DFT results

r2SCAN gives V8C7 [No. 141] (no spin) a volume of 9.5 Å³ per atom. r2SCAN gives HfCo3B2 [No. 166] a volume of 9.9 Å³ per atom. In the lab, HfCo3B2 (P6/mmm) shows a volume of 10.27 Å³/atom (diffraction). r2SCAN gives ScV2Pd4Sb4 [No. 121] a volume of 21.5 Å³ per atom. r2SCAN+rVV10 predicts that BaFe2GeSe6 [No. 1] has a volume of 25.7 Å³ per atom.